Simulation summary

Task: estimate the MACE-MPA-0 (machine-learned potential) result for the (11-20) trigonal LaS3Y surface [No. 156] (9.0 Å thick).
Answer: surface energy 0.55 J/m²

Q: What does PET-OMat-S (machine-learned potential) give for a neutral silicon-on-lead antisite in hexagonal C3PbSi2 [No. 186] (relative to the pure elements, supercell of 36 atoms)?
A: The formation energy is -4.66 eV.

Q: What does RPBE give for KAgAlF5 [Pmmm]?
A: The mean electron effective mass is 0.68 electron masses.

Q: What does DFT (PBEsol) give for a (0001) film of Al (ca. 12 Å thick) (remark: doubtful)?
A: The density of states within about 0.2 eV of the Fermi level is 0.486 states/eV per atom.

Q: What does SevenNet-l3i5 (machine-learned potential) give for a neutral O vacancy in HfO2 [P42/nmc] (24-atom cell, O-rich)?
A: The formation energy is 6.52 eV.

Q: What does PET-OMAD-S+D3(BJ) (machine-learned potential) give for the (110) surface of zinc-blende GaAs [F-43m] (4.0 Å film)?
A: The surface energy is 0.81 J/m².
Experiment gives it a surface energy of 0.86 J/m² (zinc-blende, (110) face).

Task: estimate the PBEsol+D3 result for monoclinic ordered BiSbSe1.5Te0.5S [No. 6] (remark: doubtful: it includes the strain energy of another functional's geometry).
Answer: formation energy -0.30 eV per atom

Q: What does rVV10 give for PtTe2 [P-3m1]?
A: The density of states within about 0.4 eV of the Fermi level is 0.432 states/eV per atom.

Task: estimate the SevenNet-l3i5 (machine-learned potential) result for the (010) surface of TiSi [Cmmm] (10.5 Å film).
Answer: surface energy 1.24 J/m²

Q: What does DFT (PBEsol) give for the (10-10) rhombohedral CaMgO2 surface [No. 166] (5.5 Å thick)?
A: The surface energy is 1.93 J/m².

Q: What does hybrid DFT (HSE06) give for the (110) tetragonal LaO4V surface [No. 141] (7.9 Å thick)?
A: The electron affinity is 3.69 eV.

Task: estimate the DFT-LDA result for the (11-20) surface of ScYAlN3 [P3m1] (9.5 Å film).
Answer: electron affinity 2.57 eV

Q: What does PET-OMat-S (machine-learned potential) give for orthorhombic FeSb2Sc3Y3 [No. 38]?
A: The formation energy is -0.59 eV per atom.

Task: estimate the HSE06@PBE result for the (001) monoclinic NbO4Y surface [No. 13] (10.5 Å thick).
Answer: theoretical smallest direct gap 5.612 eV
In the lab, bulk NbO4Y (monoclinic fergusonite, C2/c) shows a band gap of 4.55 eV (powder, UV-vis diffuse reflectance).

Task: estimate the DFT (r2SCAN) result for rhombohedral As2K4Zn [No. 166].
Answer: formation energy -0.59 eV per atom

Task: estimate the hybrid DFT (HSE06) result for a neutral mercury-on-zinc antisite in monoclinic Hg2Te3Zn [No. 5] (biaxially strained by -2% in the (100) plane (ordered-cell indices), supercell of 24 atoms).
Answer: theoretical widest gap near the Fermi level 0.843 eV and theoretical gap between filled and empty levels 0.843 eV

Task: estimate the DFT-LDA result for a cobalt atom occupying an iron lattice site in loellingite As2Fe (site fraction 1/8).
Answer: net spin moment of the cell 0.956 μB and largest spin moment on one atom 0.396 μB

Task: estimate the DFT (PBEsol) result for rutile O2Ru.
Answer: density of states within about 0.2 eV of the Fermi level 0.563 states/eV per atom

Q: What does DFT (PBEsol) give for a gallium atom occupying a silicon lattice site (site 1 of 3) in orthorhombic ordered TiGe0.5Si1.5 [No. 21] (5.56% Ga-doped)?
A: The density of states within about 0.4 eV of the Fermi level is 0.397 states/eV per atom.

Task: estimate the optB86b-vdW result for the (100) orthorhombic ordered Cd0.8Zn0.2S0.6Se0.4 surface [No. 44] (4.1 Å thick).
Answer: theoretical smallest direct gap 2.076 eV

Task: estimate the DFT-LDA result for the (110) B2 AlNi surface (10.2 Å thick) (remark: doubtful: it includes the strain energy of another functional's geometry).
Answer: surface energy 2.11 J/m²

Task: estimate the DFT (PBEsol) result for a (0001) film of Bi (~8 Å thick, outermost Bi replaced by Sn).
Answer: theoretical band gap 0.00 eV

Q: What does PW91 give for the (010) surface of Ba2InBi [Amm2] (8.0 Å film) (remark: doubtful: it includes the strain energy of another functional's geometry)?
A: The surface energy is 0.58 J/m².

Task: estimate the DFT (PBE) result for 211 MAX phase AlCNb2.
Answer: formation energy -0.58 eV per atom